Computed values

compound & space group & system & theory & result & experiment \\
\hline
SrRu$_2$O$_6$ & P$\bar{3}$1m & - & DFT-r2SCAN & shear modulus G 43 GPa; elastic modulus 113 GPa & - \\
NaZn6Al17Te32 & P-4 & - & DFT-HSE06 & total magnetic moment per atom 0.00 μB per atom & - \\
TiSiSe & P4/nmm & - & DFT-PBEsol & bulk modulus B$_0$ 122 GPa & - \\
CoNi3Pt2 & C2/m & - & DFT-r2SCAN & bulk modulus B$_0$ 216 GPa & - \\
Zr$_2$Ta$_3$Hg$_2$C$_4$ & P$\bar{3}$m1 & - & DFT-PBEsol & theoretical density 12.62 g/cm³; formation energy with respect to competing phases 15 meV atom⁻¹; density of states at the Fermi level 0.27 per eV per atom & - \\
Ti$_{11}$SiO$_{24}$ & C2 & - & r²SCAN+U & theoretical density 3.86 g/cm³; formation energy with respect to competing phases 30 meV atom⁻¹ & - \\
rock-salt yttrium(III) nitride & Fm$\bar{3}$m & - & r²SCAN+rVV10 & mean atomic volume 14.6 Å^3/atom & volume = 14.50 Å³/atom (diffraction) \\
Tl$_3$AsO$_3$ & R3m & - & r²SCAN+rVV10 & formation enthalpy -0.94 eV atom⁻¹ & - \\
Th$_2$Co$_2$In(201) & P4/mbm & - & RPBE & DFT-RPBE adsorption energy E$_{ad}$ of molecularly adsorbed N$_2$ -0.32 eV & - \\
europium(III) borate & R$\bar{3}$c & - & DFT-r2SCAN & bulk modulus B$_0$ 124 GPa & - \\
BiHf7Si7BO32 & Pmm2 & (010) surface & r²SCAN+rVV10 & surface energy per unit area 1.36 J/m^2 & - \\
K$_2$ZnSiSe$_4$ & I$\bar{4}$2m & - & a learned potential, on slabs that it relaxed and DFT didn't & Wulff-averaged surface energy from slabs optimized by a machine learning interatomic potential without DFT relaxation 0.38 J/m^2; surface area share of the dominant form in the equilibrium morphology (slabs relaxed by ML potential, not DFT) 45 %; flatness of the Wulff construction from slabs optimized with a machine-learned interatomic potential and not with DFT 1; equilibrium morphology elongation (slabs optimised with an ML potential, not with DFT) 1.82; sphericity Ψ of the Wulff construction from slabs optimized with a machine-learned interatomic potential and not with DFT 0.90 & - \\